r2SCAN+rVV10 gives Sn substituting for Al in Hf2PdAl3 (P63/mmc) (1 in 18) a density of states within about 0.4 eV of the Fermi energy of 0.719 states/eV per atom.

PET-OMAD-S (machine-learned potential) predicts that Ag₅Pt₃Ta (Imm2, No. 44) has a V/N of 16.1 A^3/atom.

r²SCAN gives Mn substituting for Co in CaCoSb2 (P4/nmm) (1 in 8) a density of states within about 0.4 eV of the Fermi energy of 0.489 states/eV per atom, a DOS spin polarization near E_F of -5.88 %, a total spin moment m_s of the cell of 13.73 Bohr magnetons and a largest local spin magnetic moment μ_spin of 3.970 Bohr magnetons.

MACE-MPA-0 (machine-learned potential) predicts that the Ag₅Ca₆Ir(100) surface (Cmmm, No. 65) (7.6 Å thick) has an E_surf of 0.56 J m⁻².

LDA predicts that the orthorhombic caesium permanganate(001) surface (Pnma, No. 62) (4.0 Å thick) (remark: doubtful: it includes the strain energy of another functional's geometry) has an E_surf of 0.16 J m⁻².

HSE06 gives Lu substituting for Nb in Nb2AlC MAX phase (P63/mmc) (1 in 16) a density of states within about 0.4 eV of the Fermi energy of 0.283 states/eV per atom.

r²SCAN gives the Au₄GaSc₂Zn(11-20) surface (R-3m, No. 166) (6.9 Å thick) an E_surf of 1.07 J m⁻².

SG4 predicts that Pd replacing Ir in A15 IrMo₃ (sublattice concentration 1/8) has an energy of substitution of 0.71 eV.

As measured, undoped Sr2TiO4 (I4/mmm) has a band gap of 3.25 eV (powder, photoelectrochemical photocurrent spectrum). r2SCAN+rVV10 predicts that Ag replacing Ti in Ruddlesden-Popper distrontium titanate (sublattice concentration 1/5) has a theoretical largest E_g near the Fermi energy of 1.567 eV and a theoretical energy gap between occupied and unoccupied states of 0.631 eV.

PBEsol predicts that gallium(I) tetrachloroaluminate (P2₁/c, No. 14) has a V/N of 26.4 A^3/atom.

HSE06 predicts that Zr replacing Ta (site 2 of 2) in MoTa₃W₄ (P4/mmm, No. 123) (sublattice concentration 1/12) has a density of states within about 0.4 eV of the Fermi energy of 0.511 states/eV per atom.

HISS predicts that a neutral missing Au atom (next to 6 Au, 2 Ga and 4 Y) in Au₇Ga₄Y₃ (P-1, No. 2) (28-atom supercell) (remark: doubtful: a label or description may not fit the structure that was computed) has a density of states within about 0.4 eV of the Fermi energy of 0.359 states/eV per atom.

r²SCAN gives a sheet of SSe₇Sn₂Ti₂ (Cm, No. 8) (2-layer slab) a work function Φ of 6.02 eV.

LDA gives the Mo₃V₄(0001) surface (R-3m, No. 166) (18.6 Å thick) (remark: doubtful: it includes the strain energy of another functional's geometry) an E_surf of 3.45 J m⁻².

HSE06 predicts that Bi3SbTe6 (P21/m) has a theoretical largest E_g near the Fermi energy of 0.922 eV and a theoretical energy gap between occupied and unoccupied states of 0.922 eV.

PBEsol predicts that the ClNiO₃Sr₂(100) surface (P4/nmm, No. 129) (5.7 Å thick) has a density of states within about 0.2 eV of the Fermi energy of 0.257 states/eV per atom, a DOS spin polarization near E_F of -15.64 % and a largest local spin magnetic moment μ_spin of 0.901 Bohr magnetons.

PET-OMAD-S (machine-learned potential) predicts that CsVCl6 (C2/m) (remark: without LO-TO splitting) has a highest phonon wavenumber at q = 0 (without LO–TO splitting) of 343 cm⁻¹.

PBEsol gives BaCoO₈Te₂ (C2/m, No. 12) an E_f of -1.22 eV/atom.

r²SCAN predicts that Nb₃TaTi₂ (P-1, No. 2) has a density of states within about 0.4 eV of the Fermi energy of 1.395 states/eV per atom.

HSE06 predicts that GeO₄Ti (I4₁/a, No. 88) has an E_f of -2.32 eV/atom.

rev-vdW-DF2 predicts that a neutral missing Pd atom (next to 6 Nb and 6 Pd) in Nb₄Pd₅ (I4/mmm, No. 139) (27-atom supercell) has a density of states within about 0.4 eV of the Fermi energy of 0.847 states/eV per atom.

PBEsol+D3(BJ) predicts that Bi substituting for Sn in K2CdSn (Cmcm) (1 in 8) (remark: doubtful) has a total spin moment m_s of the cell of 0.001 Bohr magnetons and a largest local spin magnetic moment μ_spin of 0.000 Bohr magnetons.

HSE06 predicts that a neutral missing Ni atom (next to 2 Ca and 10 Ni) in CaNi₈ (I4/mmm, No. 139) (27-atom supercell) has a total spin moment m_s of the cell of 16.95 Bohr magnetons and a largest local spin magnetic moment μ_spin of 0.957 Bohr magnetons.

MGGAC gives the (11-20) surface of BaPtTe (P63/mmc) (6.9 Å film) a CBM depth below vacuum of 2.78 eV.